First-principles data

Cs₂AgF₃ (#71) by LDA -> computed lowest direct band-gap energy E_dir 1.999 eV
Zr3AlC (Pm-3m), on the lattice of Ti3AlC by r2SCAN (remark: without LO-TO splitting) -> highest Γ-point phonon frequency 812 cm-1
AgInSeTe (#160) by SG4 -> average volume per atom 29.9 Å³/atom
hafnium(IV) silicate (HfSiO₄) (#141) by PET-OMat-S+D3(BJ) (machine-learned potential) -> average volume per atom 10.8 Å³/atom; vs measured: volume 10.73 Å³/atom (diffraction)